{"compound": "ZnNiIrTa (100) surface", "space_group": "#119", "system": "d_slab = 5.8 Å", "method": "r2SCAN meta-GGA", "work function [eV]": 4.66}
{"compound": "AlY3O6", "space_group": "#36", "system": "Cd_Al defect, 1 of 4 replaced", "method": "MS-B86bl", "computed widest gap near the Fermi level [eV]": 3.151, "computed gap between filled and empty levels [eV]": 0.978}
{"compound": "Pt5ScGe", "space_group": "#123", "method": "DFT (PBEsol)", "density of states within about 0.4 eV of the Fermi level [states/eV per atom]": 0.392}
{"compound": "SnCdAg2S2Se2", "space_group": "#42", "method": "DFT (PBEsol)", "computed gap between filled and empty levels [eV]": 0.062}
{"compound": "In2V2O7", "space_group": "C2/m", "method": "r2SCAN meta-GGA", "net magnetic moment [μB/atom]": 0.18}
{"compound": "ZnNbSc2", "space_group": "#123", "method": "r2SCAN meta-GGA", "formation energy [eV/atom]": -0.12}
{"compound": "Rb2MnCl4 (dirubidium manganese tetrachloride)", "space_group": "#139", "method": "mTASK", "largest spin moment on one atom [μB]": 4.669, "expt.": "ordered moment = 4.4 μB (tetragonal, for Mn, 4.2 K)"}
{"compound": "Rb2TeSe2 (110) surface", "space_group": "#36", "system": "d_slab = 6.3 Å", "method": "HSE06 hybrid DFT", "surface energy [J/m2]": 0.14}
{"compound": "Ga4Cu2NiSr", "space_group": "#166", "system": "Zn_Ni defect, 1 of 4 replaced", "method": "r2SCAN meta-GGA", "lattice constant a [Å]": 4.120, "lattice constant c [Å]": 28.44, "mean distance from the doped site to its 8 nearest neighbours [Å]": 2.730, "change in volume per atom [%]": 1.654}
{"compound": "PtV2", "space_group": "#139", "method": "r2SCAN meta-GGA", "density of states within about 0.2 eV of the Fermi level [states/eV per atom]": 1.134, "mean Fermi velocity [10⁵ m/s]": 2.985}
{"compound": "scheelite-type CaMoO4", "space_group": "I41/a", "system": "W substituting for Mo, 1 in 8", "method": "r2SCANh", "computed widest gap near the Fermi level [eV]": 4.679, "computed gap between filled and empty levels [eV]": 4.679, "expt.": "undoped CaMoO4 (I41/a): band gap = 3.87 eV (powder, optical band gap)"}
{"compound": "NaBC (11-20) surface", "space_group": "#194", "system": "d_slab = 8.4 Å", "method": "optB88-vdW", "electron affinity [eV]": 1.63}